According to MACE-MPA-0 (machine-learned potential), MgScPtAu (No. 216) has a G_H of 26.27 GPa, an isotropic Young's modulus in the Voigt–Reuss–Hill (VRH) scheme of 72.24 GPa, a C11 of 110.0 GPa, a C12 of 89.56 GPa, a C44 of 48.43 GPa and a Poisson's ratio (Hill) of 0.375.

At the r2SCAN level, NaCl-type AmP shows a net magnetic moment μ of 3.0 Bohr magnetons per atom.

According to HISS, a (100)-oriented slab of SrMnRhGe2 (thickness: approx. 8 Å) has a theoretical VBM–CBM gap of 0.0 eV.

According to HSE06, the Ca2SnTe3(100) surface (No. 71) (8.9 Å thick) has a theoretical VBM–CBM gap of 1.3 eV.

According to optB88-vdW, a sheet of AuAsTe (Pca21) (2 layers) has an electron affinity (EA) of 4.3 eV.

At the HSE06 level, TiVSi4 (No. 12) shows a theoretical VBM–CBM gap of 0.0 eV.

At the HSE06 level, Sn substituting for As in AlAs (P42/mnm) (1 in 16) (remark: doubtful: it includes the strain energy of another functional's geometry) shows a ΔE_sub of 2.9 eV.

At the PET-MAD-S 1.6 (machine-learned potential) level, a lead atom occupying a platinum lattice site (PbPt) (site 2 of 2) in Pt2Cu4Al9 (No. 146) (1 of 4 replaced) shows a ΔE_sub of 6.0 eV.

At the HSE06 level, the SrZn2P2(100) surface (No. 139) (11.7 Å thick) shows a theoretical VBM–CBM gap of 0.7 eV. In experiments on bulk SrZn2P2 (P-3m1), the band gap is 1.7 eV (powder, diffuse reflectance).

According to LDA, TaSn2S3Te2Se (No. 8) (remark: doubtful: it includes the strain energy of another functional's geometry) has an enthalpy of mixing ΔH_mix from the Cm end members TaSn2S3Se3 and TaSn2S3Te3 of -8.007 meV atom⁻¹.

At the HSE06 level, the Ti2NbAl3(100) surface (No. 65) (9.9 Å thick) shows an electron work function of 4.1 eV.

According to PET-OMat-S (machine-learned potential), Sc2Ru3Al (No. 65) has a volume per atom of 16 Å³ per atom.

At the HSE06 level, MoNbAs3 (No. 12) shows a near-Fermi-level density of states (DOS, window half-width ≈ 0.4 eV) of 0.345 states/eV per atom.

According to r2SCAN+SOC, Ta2RuRhGaAl (No. 38) has a volume per atom of 15 Å³ per atom.

At the r2SCAN level, Sc2MnGe2 (No. 127) (remark: not the ground state) shows a lattice constant a of 6.736 Å, a unit-cell parameter c of 4.026 Å, a density of 5.275 g/cm³, a mean distance to the closest neighbouring atom of 2.645 Å and a min. internuclear distance of 2.567 Å.

At the PBEsol level, a (001)-oriented slab of Co2Ni (~10 Å thick ({100} of the parent cubic lattice), outermost Co replaced by Fe) shows a mean distance to the closest neighbouring atom of 2.429 Å, a vertical distance between the top and bottom atoms of 8.577 Å and a first-neighbor distance from a substitutional site to the film's host atoms of 2.427 Å.

According to r2SCAN, Zr2TiPtSi4 (No. 6) has a near-Fermi-level density of states (DOS, window half-width ≈ 0.4 eV) of 0.473 states/eV per atom.

According to rMS-RPBEl, SnPbGe6Se6Te2 (No. 6) (remark: doubtful: it includes the strain energy of another functional's geometry) has an enthalpy of mixing ΔH_mix from the R3m end members SnGe3Se3Te and PbGe3Se3Te of 0.103 meV atom⁻¹.

According to HSE06, CaYPt4In2 (No. 187) has a theoretical VBM–CBM gap of 0.0 eV.

According to optB88-vdW, InAl4AsPSb3 (Cm) (remark: doubtful) has an electron band mass of 0.23 m_0.

According to HSE06, the Mn2Fe3Pt2Ni3(110) surface (No. 99) (7.3 Å thick) (remark: not the ground state) has a near-Fermi-level density of states (DOS, window half-width ≈ 0.2 eV) of 0.235 states/eV per atom, a DOS spin polarization near E_F of 3.81 % and a largest local magnetic moment (spin contribution) of 4.588 μB.

According to r2SCAN+rVV10, a nanosheet of MnCo2Se6 (No. 12) (2-layer stack) has an energy of cleavage of 0.5 J/m².

At the r2SCAN level, MgTaIr2 (No. 123) shows a near-Fermi-level density of states (DOS, window half-width ≈ 0.4 eV) of 0.525 states/eV per atom.

At the AM05 level, a neutral boron vacancy (VB) in Ba2SrB2O6 (No. 12) (33-atom host supercell) shows a theoretical widest DOS gap near the Fermi level E_F of 2.418 eV and a theoretical energy separation between the highest filled and lowest empty states of 0.587 eV.